First-principles data

We ran HSE06 hybrid DFT on Ag2(HF)2(HF2)F2 (C2/c) and found that its calculated band gap Eg is 0.78 eV.
We ran r2SCAN meta-GGA on Tl3DySc2S6 (C2/m) (remark: 4f levels left out) and found that its calculated band gap Eg is 1.29 eV.
We ran HSE06 hybrid DFT on ScPaTiO6 (P-31c) and found that its calculated band gap Eg is 4.33 eV.
We ran HSE06 hybrid DFT on NaPbGaF6 (P312) and found that its calculated band gap Eg is 6.25 eV.
When Y2Ni2O7 (Fd-3m) is calculated with HSE06 hybrid DFT, the calculated band gap Eg is 1.82 eV.
When spinel MgCr2O4 is calculated with HSE06 hybrid DFT, the calculated band gap Eg is 4.74 eV. Experimentally, MgCr2O4 (Fd-3m) has a band gap of 3.1 eV (nanostructure).
When Mg14NiCoO16 (P4/mmm) is calculated with HSE06 hybrid DFT, the calculated band gap Eg is 4.67 eV.
We ran HSE06 hybrid DFT on PaUS4 (I4_1/amd) and found that its calculated band gap Eg is 1.21 eV.